| compound | symmetry | case | functional | remark | result | lab value |
|---|---|---|---|---|---|---|
| C₅Si₂Ta₂Ti | P3m1 | external pressure of 5 GPa | HSE06 | - | theoretical bandgap 0.00 eV | - |
| BaSb₂Zn | P4/nmm | (001)-plane biaxial strain: +0.8% | HSE12s | - | theoretical bandgap 0.00 eV | - |
| ordered BiSb₂O₄Br₀.₅Cl₀.₅ | I4/mmm | - | LDA | doubtful: it includes the strain energy of another functional's geometry | ΔH_f -1.48 eV/atom | - |
| C₂N₂O₂Se | Pnma | external pressure of 1 GPa | r2SCAN+D3(BJ) | doubtful | hole eff. mass (directional harmonic avg.) 4.686 m_e | - |
| MnNiPtRh | Pmmm | - | r²SCAN | doubtful | ΔH_f -0.33 eV/atom | - |
| Ag₃Co₂Cu₂ | C2/m | - | MACE-MPA-0 (machine-learned potential) | - | G_VRH 31.72 GPa; modulus of elasticity (Hill average) 86.62 GPa; Poisson's ratio from the Hill-averaged bulk and shear moduli 0.365; v_L (polycrystal) 4.001 km s⁻¹; aggregate shear-wave velocity V_S 1.844 km s⁻¹; Debye temperature from elastic constants 253.9 K | - |
| zirconium trisulfide | P2₁/m | -2.25% axial strain in the [001] direction | r2SCAN+D3(BJ) | - | mean atomic volume 20.4 Å³/atom | - |
| ordered Ti₂IrSi₁.₅Ge₀.₅ | Immm | - | r²SCAN | - | density of states within about 0.4 eV of the Fermi energy 0.487 states/eV per atom; ΔE relative to the Amm2 configuration -1.058 meV atom⁻¹ | - |
| Ge₃Mo₅ | I4/mcm | +0.75% axial strain in the [001] direction | PBEsol | - | theoretical bandgap 0.00 eV | unstrained Ge3Mo5 (I4/mcm): band gap 0 eV (metallic, no gap) |
| LaNi₇O₁₂ | Im3̄ | - | N12 | doubtful | mean atomic volume 9.2 Å³/atom | - |
| NaAlS2 | I-42d | - | HSE06 | - | theoretical bandgap 4.81 eV | - |
| BrFGe | P2₁/m | - | LDA | - | hole eff. mass (directional harmonic avg.) 0.587 m_e | - |
| OsPd₄Sc₅ | P4/mmm | - | r2SCAN+rVV10 | - | mean atomic volume 17.4 Å³/atom | - |
| HgGeBi2 | I-42d | -1.6% uniaxial strain along [110] | r²SCAN | - | mean strain normal to the load axis 0.556 % | - |
| Cu₂LaNaP₂ | P3̄m1 | - | PET-OMAD-S (machine-learned potential) | - | mean atomic volume 18.6 Å³/atom | - |
| body-centered cubic molybdenum | - | -2.4% axial strain in the [001] direction | r²SCAN | - | density of states within about 0.2 eV of the Fermi energy 0.575 states/eV per atom; mean Fermi velocity ⟨v_F⟩ 8.399 10⁵ m/s; energy relative to the unstrained structure 13.21 meV atom⁻¹; σ (uniaxial, tension positive) -10.94 GPa | - |
| ordered Ba₀.₅Sr₀.₅FeO₃ | P4/mmm | +6.75% shear deformation between [001] and [100] | OFR2 | - | density of states within about 0.2 eV of the Fermi energy 0.219 states/eV per atom; largest local magnetic moment (spin contribution) 2.994 μB | - |
| Ba₂IKO₆ | R3̄ | +1.6% axial strain in the [112̄0] direction | HSE06 | - | mass density 5.424 g/cm3; mean nearest-neighbour distance 2.109 Å | - |
| AgAl₄Co₃ | Im3̄m | - | PBEsol | - | density of states within about 0.2 eV of the Fermi energy 0.509 states/eV per atom; electron spin polarization in an energy window around E_F 20.07 %; G_VRH 76.81 GPa; modulus of elasticity (Hill average) 199.8 GPa; C11 217.7 GPa; C12 141.4 GPa | - |
| Co₆GeNi | P6̄m2 | - | PET-OMat-S (machine-learned potential) | - | lowest zone-center optical phonon frequency (negative if imaginary) 115.2 1/cm | - |
| AgSe₃SrY | Cmcm | (100)-plane biaxial strain: +1.5% | HSE06 | - | theoretical lowest direct bandgap 2.426 eV | - |
| Sn2H2Cl4 | P21/c | - | rVV10 | - | hole eff. mass (directional harmonic avg.) 1.809 m_e | - |
| Heusler NbCo2Al | Fm-3m | - | LDA | - | density of states within about 0.2 eV of the Fermi energy 0.822 states/eV per atom; mean Fermi velocity ⟨v_F⟩ 2.242 10⁵ m/s; electron spin polarization in an energy window around E_F 2.51 %; largest local magnetic moment (spin contribution) 0.723 μB | ordered moment 0.67 μB (for Co) |
| C9H5N | P-1 | at 1 GPa | r2SCAN+D3(BJ) | - | lattice parameter a 3.629 Å; lattice constant b 8.560 Å; cell parameter along the c axis 10.10 Å; mass density 1.407 g/cm3; mean nearest-neighbour distance 1.147 Å; shortest center-to-vertex distance in the C coordination polyhedron 1.080 Å | - |
| Co₂RuSi₃Ti₃ | Amm2 | - | r²SCAN | doubtful: two programs disagree under PBEsol | extinction coefficient κ (λ = 589 nm) 3.570 | - |
| Co₂Ge₂Ni | P4/mbm | external pressure of 10 GPa | vdW-DF-C09 | - | density of states within about 0.2 eV of the Fermi energy 0.665 states/eV per atom | - |
| C₅₂H₄₆O₄ | P1̄ | external pressure of 4 GPa | rVV10 | - | lowest zone-center optical phonon frequency (negative if imaginary) 49.25 1/cm | - |
| BiO₆Pb₂Sc | Fm3̄m | - | PBEsol | - | lowest zone-center optical phonon frequency (negative if imaginary) -183.8 1/cm | - |
| Ni₅Pd₃ | P4/mmm | - | PET-OMat-S (machine-learned potential) | - | bulk modulus 182 GPa | - |
| Ta2Ni2AlIn | P-4m2 | - | HISS | - | mean atomic volume 16.3 Å³/atom | - |
| ordered Mg₀.₄Zn₀.₆O | Imm2 | (001)-plane biaxial strain: -4.5% | MACE-MPA-0 (machine-learned potential) | - | energy relative to the unstrained structure 18.62 meV atom⁻¹; average of the two in-plane principal stresses (tension taken as positive) -5.568 GPa | - |
| Ca₂ClCrO₃ | P4/nmm | - | HSE06+D3(BJ) | doubtful | hole eff. mass (directional harmonic avg.) 4.284 m_e | - |